Calculated properties

Nb2AsP [Imm2], +2% biaxial strain in the (001) plane / PET-OMAD-S (machine-learned potential) / V/N 16.7 Å3/atom
orthorhombic Li₂NiVF₇ [No. 74] / PBE+U / V/N 12.1 Å3/atom
tetragonal ordered Sn₀.₂Si₀.₈C [No. 119], under biaxial strain of -1.5% in the (100) plane / DFT (PBE) / V/N 11.2 Å3/atom
BaMn2O3 [Cmmm] / CHGNet 0.3.0 (machine-learned potential) (remark: doubtful: it relaxed to a cell whose proportions differ from the given one's by over 8%) / V/N 17.0 Å3/atom; vs observed: BaMn2O3 (Immm): volume = 14.23 Å³/atom (diffraction)
Ge5Si7 [Cm], -0.5% biaxial strain in the (001) plane / GFN1-xTB (tight binding) / V/N 22.8 Å3/atom
orthorhombic Pd₅NiGe₃ [No. 38], under uniaxial strain of +1.2% in the [010] direction / DFT (PBEsol) / V/N 14.3 Å3/atom
cubic lanthanum hexaboride [No. 221] / DFT (PBEsol) / V/N 10.1 Å3/atom; vs observed: volume = 10.26 Å³/atom (diffraction)
Fe4Ir2PtNi [C2/m] / DFT (PBE) / V/N 13.0 Å3/atom
AlB2-type zirconium diboride, under biaxial strain of -2.4% in the (0001) plane / rSCAN / V/N 9.9 Å3/atom; vs observed: unstrained ZrB2 (P6/mmm): volume = 10.18 Å³/atom (diffraction)
hexagonal rhenium diboride / rSCAN / V/N 9.1 Å3/atom; vs observed: volume = 9.08 Å³/atom (diffraction)
t-hafnium oxide, under biaxial strain of -1.5% in the (110) plane / revPBE / V/N 11.3 Å3/atom; vs observed: unstrained HfO2 (P21/c): volume = 11.53 Å³/atom (diffraction)
orthorhombic Na₃VAs₂Cl₂ [No. 42] / PET-OMat-S (machine-learned potential) / V/N 29.7 Å3/atom
W2O3S3 [Cmm2] / rev-vdW-DF2 / V/N 23.3 Å3/atom
monoclinic ordered Sn₀.₅Si₀.₅O₂ [No. 5] / DFT (PBE) / V/N 18.6 Å3/atom
rhombohedral Co₄AlGe₃ [No. 146] / DFT (PBEsol) / V/N 11.8 Å3/atom
MgTlVO4 [Pnma] / PBE+U / V/N 14.7 Å3/atom